- Ba<sub>3</sub>Sb<sub>2</sub>O<sub>6</sub> in P-1, no. 2: DFT-HSE06 mean atomic volume 20.6 Å³/atom [experiment: volume = 20.26 Å³/atom (diffraction)]
- AuInF<sub>6</sub> in P-1, no. 2, no spin: DFT-r2SCAN mean atomic volume 14.6 Å³/atom
- Ra<sub>2</sub>HoBiO<sub>6</sub> in Fm-3m, no. 225: DFT-r2SCAN mean atomic volume 16.2 Å³/atom
- Ir<sub>2</sub>Pt in P-3m1, no. 164: r2SCAN+rVV10 mean atomic volume 14.4 Å³/atom
- NaInTe<sub>2</sub> in Ibam, no. 72, no spin: DFT-r2SCAN mean atomic volume 32.1 Å³/atom [experiment: NaInTe2 (I4/mcm): volume = 31.53 Å³/atom (diffraction)]
- LaIrSi-type BaPtAs: DFT-r2SCAN mean atomic volume 25.8 Å³/atom
- ScHfN<sub>2</sub> in R-3m, no. 166: DFT-PBEsol mean atomic volume 11.2 Å³/atom
- Rb<sub>24</sub>BaCd<sub>7</sub>I<sub>40</sub> in I-4m2, no. 119: HSEsol mean atomic volume 44.2 Å³/atom